DFT results

crystal & space group & observed & theory & remark & formation energy from the elements [eV/atom] \\
\hline
BaSrZr2S6 & P-6m2 & - & PET-OMAD-S (machine-learned potential) & - & -1.8 \\
PbTiO$_{3}$ & No. 160 & PbTiO3 (distorted CaTiO3 type, P4mm): formation enthalpy = -286.5 kcal/mol (298 K) & PBE & - & -2.3 \\
MnFeNi$_{6}$ & No. 225 & - & LDA & doubtful: it includes the strain energy of another functional's geometry & 0.0 \\
pyrite-type RuS2 & Pa-3 & formation enthalpy = -197 kJ/mol, or -0.681 eV/atom (single crystal) & MACE-MPA-0 (machine-learned potential) & doubtful: it includes the strain energy of another functional's geometry & -0.5 \\
Ti2RhAl3 & Pmm2 & - & MACE-MPA-0 (machine-learned potential) & - & -0.6 \\
Ta5NbN6 & Cm & - & PET-OMAD-S (machine-learned potential) & - & -1.3 \\
ordered Zr$_{0.5}$Hf$_{0.5}$O$_{2}$ & No. 13 & - & MACE-MPA-0 (machine-learned potential) & - & -3.6 \\
Au$_{2}$Sn & No. 194 & - & PBE & - & 0.0 \\
Cd$_{2}$HfSnO$_{6}$ & No. 146 & - & MACE-MPA-0 (machine-learned potential) & - & -2.1 \\
Cs$_{3}$BrI$_{2}$ & No. 123 & - & PBE & - & -1.7 \\
TiCu & No. 156 & TiCu (P4/nmm): formation enthalpy = -22.2 kJ/mol (powder, calorimetry) & MACE-MPA-0 (machine-learned potential) & - & 0.1 \\
Hg2ZnTe3 & Imm2 & - & PBEsol & - & -0.4 \\
Hg4BeSeTe4 & R3m & - & LDA+SOC & doubtful: it includes the strain energy of another functional's geometry & -0.1 \\
ordered Ga$_{0.75}$Al$_{0.25}$P$_{0.875}$As$_{0.125}$ & No. 156 & - & LDA & doubtful: it includes the strain energy of another functional's geometry & -0.4 \\
Ta6GeSi & Pm-3 & - & MACE-MPA-0 (machine-learned potential) & - & -0.3 \\
Co$_{3}$PtNi$_{4}$Si$_{4}$ & No. 6 & - & vdW-DF & doubtful: it includes the strain energy of another functional's geometry & -0.3 \\
SnZrO3 & P4mm & - & r²SCAN & - & -2.6 \\
CaC$_{2}$ & No. 166 & CaC2 (I4/mmm): formation enthalpy = -62.7 kJ/mol (298 K) & PET-MAD-S 1.6 (machine-learned potential) & - & -0.2 \\
Hf3Zr3CN5 & Cm & - & PBE & - & -1.6 \\
Ga$_{4}$NAsSb$_{2}$ & No. 160 & - & r²SCAN & doubtful: it includes the strain energy of another functional's geometry & 0.0 \\
ordered AgAl$_{0.5}$Ga$_{0.5}$Te$_{2}$ & No. 82 & - & PBE & - & -0.3 \\
Ag2Cu3NiSn2 & R3m & - & r²SCAN & - & 0.1 \\
YAlSi$_{2}$O$_{7}$ & No. 12 & - & PBE & - & -3.0 \\
In2GaAlAs4 & Cm & - & PBEsol & doubtful: it includes the strain energy of another functional's geometry & -0.3 \\
ordered TiS$_{1.5}$Se$_{0.5}$ & No. 156 & - & PBE+D3(BJ) & - & -1.2 \\
Al5InGa2P2As6 & Pm & - & PBE+D4 & doubtful: it includes the strain energy of another functional's geometry & -0.4 \\
Os4HgPb & P-6m2 & - & PBEsol & - & 1.3 \\
Zn$_{3}$P$_{2}$ & No. 164 & Zn3P2 (P42/nmc): formation enthalpy = -173 kJ/mol (give or take 0.022, from black phosphorus, at 298 K, from electromotive forces of galvanic cells) & PBEsol+D3(BJ) & doubtful: it includes the strain energy of another functional's geometry & 0.0 \\
Li2VNbO6 & Fm-3m & - & r²SCAN & - & -2.5 \\
GaBNP & P-6m2 & - & PBE+D3(BJ) & - & 0.0 \\
MgZrRuZn & No. 216 & - & SevenNet-l3i5 (machine-learned potential) & - & -0.3 \\
LuInGa$_{2}$O$_{6}$ & No. 146 & - & PBE & - & -2.2 \\